Simulation summary

crystal, space group, expt., functional, remark, calculated E_gap [eV]
FeScSb2O6, P-1, -, r2SCAN+U+rVV10, -, 1.2
BaAgCuSiSe4, I-4, -, DD-r2SCANH with spin-orbit coupling, -, 1.8
SC16 gallium arsenide, Pa-3, GaAs (F-43m): band gap = 1.42 eV (300 K), r²SCAN, -, 0.0
Be3N3Sc, P63/mmc, -, LAK, -, 1.9
MgAlNbWN4, Pbcm, -, HSE, -, 1.1
Al3Ga4H4K8MnO20, P1, -, HSE, -, 1.6
La2MoO6, P-1, "La2MoO6 (I-42m): band gap = 3.65 eV (powder, absorption edge from reflection spectrum)", r²SCAN, -, 1.1
AlDy2O5Rb, R32, -, r²SCAN, 4f levels left out, 4.2
AsFZr, Pc, -, r2SCAN+rVV10, -, 0.0
Sr2InGaO5, P21/c, -, r²SCAN, -, 2.8
Fe6SeO12, R-3, -, HSE, -, 3.1
FeCN3H6S2, C2/m, -, HSE, -, 2.8